When bismuth telluride (Bi2Te3) (C2) is calculated with HSE06+D3, the me* is 0.12 m_0. Experimentally, Bi2Te3 (tetradymite, R-3m) has an electron mass of 0.58 m_e (density-of-states).
We ran r²SCAN on Nb4TiC4 (I4/m) (uniaxially strained by -2% along [110]) and found that its atomic volume is 12.1 Å3/atom.
We ran HSE06 on Fe2YbO4 (C2/m) (remark: 4f levels left out) and found that its computed VBM–CBM gap is 2.77 eV. Measurements on Fe2YbO4 (R-3m) find an optical gap of 0.1 eV (approximate, linear extrapolation of absorption coefficient, ~50 nm film on YSZ (111), optical absorption edge extrapolation).
When C2Cl2FNS (P212121) (under biaxial strain of +1.2% in the (001) plane) is calculated with HSE06+D3, the unit cell dimension a is 6.051 Å, the b lattice parameter is 8.538 Å, the unit cell dimension c is 11.51 Å, the D_calc is 1.788 g cm⁻³, the ⟨dNN⟩ is 1.456 Å and the shortest Cl–neighbor distance in the first coordination shell is 1.743 Å. Experiment gives C2Cl2FNS (P212121) a = 5.933, b = 8.387, c = 11.57 Å (193 K, diffraction, on the paper's own axes).
When CdLi2GeSe2Te2 (Aem2) is calculated with SCAN+rVV10 (remark: doubtful: it includes the strain energy of another functional's geometry), the E_form is -0.58 eV/atom.
When cubic antiperovskite Ca3GeO (Pm-3m) is calculated with HSE12s, the computed VBM–CBM gap is 0.51 eV. Experimentally, Ca3GeO (Imma) has a band gap of 0.8 eV (powder, diffuse reflectance).
When CuRuW (I4mm) is calculated with SG4 (remark: doubtful: the cell is unstable against strain in DFT), the elastic modulus C11 is 262.9 GPa, the elastic modulus C12 is 308.9 GPa, the elastic modulus C13 is 218.9 GPa, the elastic modulus C33 is 390.8 GPa and the elastic modulus C44 is 142.6 GPa.
We ran r²SCAN-L on low-temperature orthorhombic lanthanum cuprate and found that its DOS within ~0.4 eV of EF is 0.149 states/eV per atom.
When Ta3NbC5 (Cm) is calculated with OFR2, the DOS within ~0.2 eV of EF is 0.377 states/eV per atom.
We ran TM on Au5W (Cmmm) and found that its E_form is 0.38 eV/atom.
We ran WC on MnCu3Se2S2 (Cmm2) and found that its DOS within ~0.2 eV of EF is 0.348 states/eV per atom, its spin polarization ratio near the Fermi energy is 99.23 % and its largest atomic spin magnetic moment is 2.141 μB.
We ran r²SCAN on Cd3GeO4 (P1) (using the Hg3GeO4 cell parameters) and found that its median optical excitation energy is 4.941 eV.